First-principles data

With optB86b-vdW, we obtain for Sc2InN3 (P-3m1) a Hill shear modulus of 122.3 GPa, a polycrystalline Young's modulus (Hill) of 303.9 GPa, an elastic stiffness c11 of 390.9 GPa, an elastic stiffness c12 of 108.5 GPa and an elastic stiffness c13 of 98.16 GPa.
In experiments on LiCl (NaCl structure, Fm-3m), the Young's modulus is 47.97 GPa (polycrystal, 298 K, Voigt-Reuss-Hill average of single-crystal constants, from single-crystal elastic constants). In experiments on LiCl (rock salt, Fm-3m), the shear modulus is 19.26 GPa (295 K, Hill average of single-crystal constants, ultrasonic pulse). Calculations on wurtzite lithium chloride with MACE-MPA-0+D3(BJ) (machine-learned potential) yield a Hill shear modulus of 7.43 GPa, a polycrystalline Young's modulus (Hill) of 20.32 GPa, an elastic stiffness c11 of 37.47 GPa, an elastic stiffness c12 of 24.17 GPa, an elastic stiffness c13 of 19.13 GPa and an elastic stiffness c33 of 33.10 GPa.
Calculations on HfSiC$_{2}$ (No. 186) with MACE-MPA-0 (machine-learned potential) yield a Hill shear modulus of 26.42 GPa, a polycrystalline Young's modulus (Hill) of 74.98 GPa, an elastic stiffness c11 of 196.2 GPa, an elastic stiffness c12 of 128.9 GPa, an elastic stiffness c13 of 113.3 GPa and an elastic stiffness c33 of 303.8 GPa.
With SevenNet-l3i5 (machine-learned potential), we obtain for Ti$_{2}$CrN$_{3}$ (No. 71) a Hill shear modulus of 88.76 GPa and a polycrystalline Young's modulus (Hill) of 237.0 GPa.
Calculations on Ca$_{2}$MgNiO$_{6}$ (No. 123) with PET-OMat-S (machine-learned potential) yield a Hill shear modulus of 19.57 GPa, a polycrystalline Young's modulus (Hill) of 55.24 GPa, an elastic stiffness c11 of 201.0 GPa, an elastic stiffness c12 of 59.51 GPa, an elastic stiffness c13 of 53.92 GPa and an elastic stiffness c33 of 198.3 GPa.
Calculations on CdSnSi2O7 (C2) with MACE-MPA-0 (machine-learned potential) yield a Hill shear modulus of 60.35 GPa and a polycrystalline Young's modulus (Hill) of 159.1 GPa.
With PBE, we obtain for Cs$_{4}$IrPtF$_{12}$ (No. 164) a Hill shear modulus of 6.30 GPa, a polycrystalline Young's modulus (Hill) of 16.65 GPa, an elastic stiffness c11 of 33.43 GPa, an elastic stiffness c12 of 14.66 GPa, an elastic stiffness c13 of 8.70 GPa and an elastic stiffness c33 of 18.33 GPa.
Calculations on Mg$_{2}$TiGeO$_{6}$ (No. 146) with MACE-MPA-0 (machine-learned potential) yield a Hill shear modulus of 82.32 GPa, a polycrystalline Young's modulus (Hill) of 210.3 GPa, an elastic stiffness c11 of 311.5 GPa, an elastic stiffness c12 of 128.8 GPa, an elastic stiffness c13 of 76.35 GPa and an elastic stiffness c33 of 252.3 GPa.
With MACE-MPA-0 (machine-learned potential), we obtain for CuSe (P42/mmc) a Hill shear modulus of 9.46 GPa, a polycrystalline Young's modulus (Hill) of 26.97 GPa, an elastic stiffness c11 of 82.46 GPa, an elastic stiffness c12 of 24.41 GPa, an elastic stiffness c13 of 65.41 GPa and an elastic stiffness c33 of 144.4 GPa.
When C (diamond, Fd-3m) is measured, the shear modulus is 540 GPa and the Young's modulus is 1000 GPa (type IIa). Calculations on lonsdaleite (carbon) with PBEsol yield a Hill shear modulus of 533.2 GPa, a polycrystalline Young's modulus (Hill) of 1148 GPa, an elastic stiffness c11 of 1218 GPa, an elastic stiffness c12 of 108.3 GPa and an elastic stiffness c13 of 18.93 GPa.
Calculations on MgHg$_{5}$S$_{3}$Se$_{3}$ (No. 6) with MACE-MPA-0 (machine-learned potential) yield a Hill shear modulus of 14.16 GPa, a polycrystalline Young's modulus (Hill) of 38.35 GPa, a Poisson's ratio from the Hill-averaged bulk and shear moduli of 0.354, a polycrystalline P-wave velocity of 3.071 km/s, a polycrystalline transverse sound velocity of 1.461 km/s and a Debye temperature from elastic constants of 160.4 K.
Calculations on AlGa$_{3}$Sb$_{3}$As (No. 8) with MACE-MPA-0 (machine-learned potential) yield a Hill shear modulus of 26.41 GPa, a polycrystalline Young's modulus (Hill) of 67.53 GPa, a Poisson's ratio from the Hill-averaged bulk and shear moduli of 0.279, an empirical Vickers hardness estimate of 3.987 GPa, a polycrystalline P-wave velocity of 4.159 km/s and a polycrystalline transverse sound velocity of 2.304 km/s.
Calculations on Ta$_{2}$ReMoP$_{4}$ (No. 156) with PET-OMat-S (machine-learned potential) yield a Hill shear modulus of 119.9 GPa, a polycrystalline Young's modulus (Hill) of 302.3 GPa, an elastic stiffness c11 of 298.7 GPa, an elastic stiffness c12 of 138.5 GPa, an elastic stiffness c13 of 145.5 GPa and an elastic stiffness c33 of 482.0 GPa.
With MACE-MPA-0 (machine-learned potential), we obtain for lutetium scandium oxide (No. 12) a Hill shear modulus of 54.31 GPa and a polycrystalline Young's modulus (Hill) of 144.4 GPa.
With PET-MAD-S 1.6+D3(BJ) (machine-learned potential), we obtain for Cd3Hg2S3Se2 (R3m) a Hill shear modulus of 13.04 GPa, a polycrystalline Young's modulus (Hill) of 36.30 GPa, an elastic stiffness c11 of 78.44 GPa, an elastic stiffness c12 of 46.76 GPa, an elastic stiffness c13 of 42.46 GPa and an elastic stiffness c33 of 82.33 GPa.
Measurements on Si3N4 (P63/m) find a shear modulus of 120 GPa (ceramic, 298 K, hot-pressed with MgO sintering aid), a Young's modulus of 320 GPa (β, ceramic, hot-pressed), a C11 of 433 GPa (single crystal, Brillouin scattering), a C12 of 195 GPa (β, single crystal) and a C13 of 127 GPa (β, single crystal). Calculations on beta-trisilicon tetranitride (No. 176) (initialized in the P63 phase) with PBE yield a Hill shear modulus of 120.6 GPa, a polycrystalline Young's modulus (Hill) of 308.5 GPa, an elastic stiffness c11 of 402.4 GPa, an elastic stiffness c12 of 180.8 GPa and an elastic stiffness c13 of 102.4 GPa.